First-principles data

Q: What does MACE-MPA-0 (machine-learned potential) give for a neutral Hf-on-Nb antisite in Hf2TaNbC4 [P2/m] (32-atom cell, from the pure elements)?
A: The E_form is -0.9 eV.

Q: What does PBE+D3(BJ) give for SbAlSe₃ [#156]?
A: The E_f is -0.5 eV/atom.

Task: estimate the SevenNet-0 (machine-learned potential) result for the neutral hydrogen interstitial in NbC [#194] (Nb-rich limit, 36-atom supercell).
Answer: E_form 1.2 eV

Task: estimate the HSE06@PBE result for a (110)-oriented zinc blende SiGe surface (5.9 Å layer with hydrogen surface passivation).
Answer: calculated electronic band gap 2.2 eV
In the lab, Si0.5Ge0.5 (alloy, amorphous) shows an optical gap of 1.43 eV (film, hydrogenated a-Si,Ge:H, about 50 at.% Ge, magnetron sputtered, Tauc plot).

Q: What does r²SCAN+D3(BJ) give for a nanosheet of romarchite (SnO) (N = 4 layers)?
A: The ionization energy is 4.3 eV.
Experimentally, SnO (P4/nmm) has an ionisation energy of 4.65 eV (film, p-type, measured in air, photoelectron spectroscopy in air).

Q: What does LAK give for a (001)-oriented CdSnO₃ surface [#12] (21.1 Å thick layer)?
A: The ionization energy is 7.3 eV.

Q: What does GGA-PBEsol give for a (112̄0)-oriented In₂Al₃As₄Sb surface [#160] (6.3 Å thick layer)?
A: The conduction band minimum below the vacuum level is 4.8 eV.

Task: estimate the optB88-vdW result for a (100)-oriented Hg₄ZnTe₅ surface [#44] (6.7 Å thick layer).
Answer: calculated lowest direct bandgap 1.291 eV

Q: What does HSE06@PBE give for nitrogen on the oxygen site (4-fold site) in baddeleyite (ZrO₂) (N doping level: 6.25%)?
A: The calculated max. energy gap near EF is 3.103 eV, the calculated energy gap between occupied and unoccupied states is 1.861 eV, the net μ_spin per cell is 1 μ_B and the max. atomic spin moment ms is 0.226 μ_B.
In the lab, undoped ZrO2 (P21/c) shows a band gap of 5.5 eV.

Q: What does GGA-PBE give for a (001)-oriented CoPdSi₂ surface [#4] (9.3 Å thick layer)?
A: The ⟨dNN⟩ is 2.349 Å, the film thickness t from the outermost nuclear positions is 8.170 Å and the min. internuclear distance is 2.281 Å.

Task: estimate the GGA-PBEsol result for a neutral F interstitial in Ge [I41/amd] (under +1% of biaxial strain in the (001) plane, 32-atom cell, from the pure elements).
Answer: E_form -1.8 eV

Q: What does optB88-vdW give for a nanosheet of NbSnPtSe₄S₂?
A: The enthalpy of mixing from the two-dimensional end members NbSnPtS₆ and NbSnPtSe₆ of the same structure type is 2.081 meV atom⁻¹.

Q: What does optB88-vdW give for a sheet of HfSSe [P21/m] (3 layers) (remark: doubtful: the result may have an error that comes from the set-up or the analysis)?
A: The average electron effective mass is 0.42 mₑ.

Q: What does GGA-PBEsol give for a sheet of Al3GaTe4?
A: The E_f is -0.2 eV/atom.

Task: estimate the LDA result for the (010) surface of Ge5STe4 [Cm] (8.3 Å film) (remark: doubtful: it includes the strain energy of another functional's geometry).
Answer: γ_surf 0.4 J m-2

Q: What does PET-MAD-S 1.6 (machine-learned potential) give for cotunnite-type BaF₂?
A: The volume is 18 A^3/atom.
As measured, BaF2 (Fm-3m) has a volume of 19.86 Å³/atom (diffraction).

Task: estimate the revPBE+D3(BJ) result for Rb₂AgInCl₆ double perovskite [#225].
Answer: volume 29 A^3/atom

Q: What does GGA-PBE give for a (112̄0)-oriented InAlO₃ surface [#161] (10.4 Å thick layer)?
A: The ⟨dNN⟩ is 1.924 Å, the film thickness t from the outermost nuclear positions is 9.673 Å and the min. internuclear distance is 1.809 Å.

Q: What does GGA-PBE give for a (110)-oriented HfSnS₄ surface [#88] (8.8 Å thick layer)?
A: The calculated lowest direct bandgap is 1.047 eV.

Task: estimate the GGA-PBE result for a neutral tungsten-on-titanium antisite defect in TiW₇ [#10] (supercell of 32 atoms).
Answer: average outward relaxation of the first-neighbor shell around the defect -0.011 Å and largest atomic shift in the host crystal 0.018 Å

Q: What does GGA-PBE give for HfMoCN [#156]?
A: The lowest zone-center optical phonon frequency (negative if imaginary) is 135.2 cm⁻¹.

Task: estimate the PBE+D3(BJ) result for GeSi3C6 [Cm].
Answer: electronic density of states near the Fermi level (within about 0.4 eV) 0.169 states/eV per atom

Task: estimate the GGA-PBE result for the (100) surface of PtPd [C2/m] (18.2 Å film).
Answer: vacuum work function 5.5 eV

Q: What does LDA give for a (010)-oriented In₃AlAs₄ surface [#8] (8.4 Å thick layer)?
A: The γ_surf is 0.7 J m-2.

Q: What does GGA-PBE give for a slab cut parallel to the (111) plane of LuGa₃ (~10 Å thick) (remark: doubtful)?
A: The electronic density of states near the Fermi level (within about 0.2 eV) is 0.445 states/eV per atom.

Q: What does PBE0+D3(BJ) give for a (100)-oriented In₂O₃ surface [#12] (12.9 Å thick layer)?
A: The ionization energy is 7.9 eV.
Measurements on In2O3 (Ia-3) find an ionisation energy of 8.15 eV.

Q: What does GGA-PBE give for a neutral lithium vacancy defect in Li₂FeCl₄ [#65] (supercell of 28 atoms) (remark: doubtful)?
A: The electronic density of states near the Fermi level (within about 0.4 eV) is 0.330 states/eV per atom and the near-EF spin polarization is -99.93 %.

Task: estimate the r²SCAN result for a neutral barium interstitial in Ba₂ZrSnO₆ [#123] (supercell of 30 atoms).
Answer: largest atomic shift in the host crystal 0.603 Å

Task: estimate the GGA-PBEsol result for a (001)-oriented B27 TiSi surface (10.0 Å thick layer).
Answer: electronic density of states near the Fermi level (within about 0.2 eV) 0.863 states/eV per atom

Q: What does GGA-PBEsol give for a (100)-oriented Ta₂WMo₂ surface [#12] (6.5 Å thick layer)?
A: The γ_surf is 3.4 J m-2.

Q: What does HSEsol give for a nanosheet of PVC₂?
A: The calculated electronic band gap is 0.7 eV.

Task: estimate the GGA-PBE result for SnSi₄C₃Ge₂ [#160].
Answer: electronic density of states near the Fermi level (within about 0.4 eV) 0.130 states/eV per atom